Simulation summary

According to r2SCAN+rVV10, CoFeMoO₆ (P4̄2₁m, No. 113) has a highest magnetic moment on any atom of 3.77 μB, a magnetization of 0.00 T and a min(E_non-FM) − E_FM of -126 meV per magnetic atom. At the r2SCAN+U+rVV10 level, CoO(OH) (P2₁/c, No. 14) shows a mass per unit volume of 4.88 g/cm^3 and an E_hull (compound itself excluded from the hull) of 32 meV/atom. In experiments on CoO(OH) (heterogenite, R-3m), the density is 4.931 g/cm³ (calculated from X-ray cell). At the r²SCAN level, Cs2NaSb3 (C2) shows a ΔH_f of -0.51 eV atom⁻¹. According to r2SCAN+rVV10, TcOF₂ (Cc, No. 9) has a highest magnetic moment on any atom of 1.20 μB, a magnetization of 0.00 T and a min(E_non-FM) − E_FM of -347 meV per magnetic atom. At the r2SCAN+U+rVV10 level, RbVMoCl₆ (P312, No. 149) shows a net magnetization of 0.00 μB/atom. At the r2SCAN+rVV10 level, RbFeBeAs₂ (Cmme, No. 67) shows a ΔH_f of -0.43 eV atom⁻¹. At the r²SCAN level, TlBaAcCuO₅ (P2₁, No. 4) shows a net magnetization of 0.00 μB/atom. According to PBEsol+DMFT at 600 K, paramagnetic, Ni₂PdBr₆ (P3̄m1, No. 164) (double counting: following, kelvin: 600) has a DMFT band gap in the paramagnetic phase of 0.9 eV, a maximum persistent local magnetic moment along one axis in the paramagnetic state (DMFT) of 1.9 μB and a largest equal-time local moment along one axis in DMFT of 1.90 μB. At the HSE level, Au4SeS (P4mm) shows a calculated minimum direct band gap of 1.17 eV. According to r2SCAN+U, Yb₃Fe₅O₁₂ garnet has a ΔH_f of -2.41 eV atom⁻¹. According to r2SCAN+U, KCuCoF₇ (Imma, No. 74) has a net magnetization of 0.20 μB/atom. At the r²SCAN level, Ag₂HgO₂ (P4₁2₁2, No. 92) shows a mean atomic volume of 16.2 Å^3/atom. Experimentally, Ag2HgO2 (P41212) has a volume of 16.05 Å³/atom (diffraction). At the r2SCAN linear response level, MnPdF₄ (Cmmm, No. 65) (transition: Curie) shows a θ_CW (linear response) of -239 K. At the GGA-PBEsol level, Mo₃S₂Cl₆ (P3m1, No. 156) shows a mass per unit volume of 3.67 g/cm^3. According to GGA-PBE, Rb₂LiAgTe₂ (P4̄m2, No. 115) has a mass per unit volume of 4.48 g/cm^3, an E_hull (compound itself excluded from the hull) of -7 meV/atom and a cohesive energy of 2.60 eV atom⁻¹. At the r2SCAN+rVV10 level, KNaCl₂ (I4₁/amd, No. 141) shows a mean atomic volume of 26.2 Å^3/atom.